DFT results

According to DFT (PBEsol), the neutral Sr vacancy (VSr) in SrPtGe<sub>3</sub> (#107) (25-atom cell) has an electronic density of states near the Fermi level (within about 0.4 eV) of 0.356 states/eV per atom.
According to AM05, a neutral Cu interstitial in NbSiC2 (R3m) (28-atom cell, from the pure elements) (remark: doubtful: it includes the strain energy of another functional's geometry) has a defect formation enthalpy ΔH<sub>f</sub> of 0.87 eV.
According to PBE+D3(BJ), InAl<sub>3</sub>P<sub>4</sub> (#121) has a calculated energy gap of 1.69 eV.
At the DFT (PBEsol) level, a 2D sheet of Mo<sub>3</sub>WS<sub>4</sub>Se<sub>4</sub> (remark: doubtful: the cell and its end members may not have kept one structure) shows an alloy formation energy referenced to the corresponding WSSe and MoSSe sheets of -1.500 meV/atom.
According to DFT (PBE), the neutral Se vacancy (VSe) in a sheet of hafnium diselenide (under +1% of biaxial strain in its plane, 36-atom cell, Hf-rich) (remark: doubtful: it includes the strain energy of another functional's geometry) has a defect formation enthalpy ΔH<sub>f</sub> of 1.19 eV.
At the HSE03 level, Ge substituting for Ga (next to 4 As) in InGaPAs (P3m1) (1 in 9) (remark: doubtful) shows a M<sub>tot</sub> per cell of 0.000 μ_B and a largest atomic spin magnetic moment of 0.000 μ_B.
According to DFT (PBEsol), coesite (silica) has an E<sub>f</sub> of -2.86 eV per atom. Experimentally, it has a formation enthalpy of -907.7 kJ/mol (298.15 K, lead borate solution calorimetry against quartz).
At the DFT (PBE) level, the neutral Ta vacancy (VTa) (next to 4 As and 2 P) in Ta<sub>2</sub>AsP (#44) (36-atom cell) shows an electronic density of states near the Fermi level (within about 0.4 eV) of 0.372 states/eV per atom.